First-principles data

## ZrTiCo$_{2}$Sb$_{2}$ (space group No. 115)
DFT (LDA) results
C13: 90.03 GPa
C33: 304.3 GPa
C44: 68.85 GPa
ν (Hill average): 0.279
isotropic aggregate V$_{P}$: 5.786 km/s
transverse elastic wave velocity in the polycrystal: 3.202 km/s

## GaS (gallium(II) sulfide), sheet
DFT-PBE results
⟨d$_{NN}$⟩: 2.375 Å
out-of-plane distance between the outermost atoms: 5.143 Å
a-axis lattice constant: 3.644 Å
b-axis length: 21.79 Å
avg. NN distance at the S site (3 neighbors): 2.381 Å

## ScYGaN$_{3}$ (space group No. 8)
SevenNet-l3i5 (machine-learned potential) results
bulk modulus B: 123 GPa

## Li$_{3}$V$_{2}$FeO$_{6}$ (space group No. 2)
PBE+U results
theoretical gap between occupied and unoccupied bands at the sampled k-points (may overestimate the band gap, reported as 0 below 0.1 eV): 1.62 eV

## rhombohedral Bi2Se3 (space group R-3m)
DFT (LDA) results
remark: doubtful: the gap is so narrow that the bands may be crossed or inverted
theoretical minimum direct band gap: 0.043 eV
expt.: band gap 0.3 eV (quintuple-layer structure, ARPES)

## α-stannous oxide (space group No. 129)
DFT (LDA) results
mean atomic volume: 17 Å³ per atom
expt.: volume 17.46 Å³/atom (diffraction)

## AgY2Ge2 (space group P4/mbm)
rSCAN results
DOS near E$_{F}$ (about ±0.2 eV): 0.466 states/eV per atom

## ordered Al$_{0.75}$Ga$_{0.25}$Sb (space group No. 215), ε$_{biax}$ = +2% in the (001) plane, all other strains zero
HSE06@PBE results
theoretical minimum direct band gap: 1.105 eV

## Al$_{6}$N$_{3}$P$_{2}$As (space group No. 156)
DFT-r2SCAN results
mean atomic volume: 15 Å³ per atom

## CoCd2TeO6 (space group Fm-3m), on the lattice of CoPb2TeO6
DFT-PBEsol results
net magnetic moment μ: 0.3 μ_B/atom

## BiSbSeTe$_{2}$ (space group No. 8), uniaxial strain ∥ [100]: -2.4%
r2SCAN+D3(BJ) results
maximum first-shell bond length around selenium: 3.256 Å
avg. transverse strain ε$_{T}$: 0.506 %

## CoFe (space group P-6m2), -0.5% biaxial strain in the (0001) plane
DFT-r2SCAN results
mean atomic volume: 11 Å³ per atom
expt.: unstrained CoFe (Pm-3m): volume 11.66 Å³/atom (diffraction)

## IrCu$_{5}$ (space group No. 12)
DFT-PBEsol results
DOS near E$_{F}$ (about ±0.2 eV): 0.576 states/eV per atom

## NaPO$_{3}$ (sodium metaphosphate) (space group No. 160), same cell size and shape as AgPO$_{3}$
HSE06@PBE results
theoretical minimum direct band gap: 4.983 eV

## ordered Hf$_{0.5}$Zr$_{0.5}$O$_{2}$ (space group No. 115), uniaxial strain ∥ [001]: +2.4%
DFT-PBEsol results
avg. transverse strain ε$_{T}$: -0.247 %

## ordered Ge$_{1.5}$Si$_{1.5}$N$_{4}$ (space group No. 174), uniaxial strain ∥ [0001]: +2%
DFT-PBEsol results
remark: doubtful
strain energy E$_{s}$: 5.770 meV/atom

## MgHg3O4 (space group Amm2)
DFT-PBEsol results
mean atomic volume: 17 Å³ per atom

## cubic TiS2 (space group Fd-3m), at 2 GPa
GFN1-xTB (tight binding) results
lowest q = 0 optical phonon frequency ν$_{opt}$ (minus sign if imaginary): 43.73 cm-1

## TaWMo$_{2}$Se$_{8}$ (space group No. 25)
PBE+D3(BJ) results
mean atomic volume: 20 Å³ per atom

## Li$_{2}$CS$_{3}$ (space group No. 193)
AM05 results
mean atomic volume: 16 Å³ per atom

## Pb$_{2}$CGe (space group No. 31)
PET-MAD-S 1.6 (machine-learned potential) results
mean atomic volume: 25 Å³ per atom

## GaBNP (space group No. 156)
DFT-r2SCAN results
mean atomic volume: 12 Å³ per atom

## CuZn$_{2}$GaS$_{4}$ (space group No. 121), uniaxial strain ∥ [001]: +1%
DFT-PBEsol results
mean atomic volume: 19 Å³ per atom
expt.: unstrained CuZn2GaS4 (I-42m): volume 19.03 Å³/atom (299 K, diffraction)

## CoCuAl (space group No. 74), under 4 GPa
DFT-PBE results
DOS near E$_{F}$ (about ±0.2 eV): 0.573 states/eV per atom
spin polarization ratio near the Fermi energy: -26.25 %
max. atomic spin moment m$_{s}$: 0.934 μ_B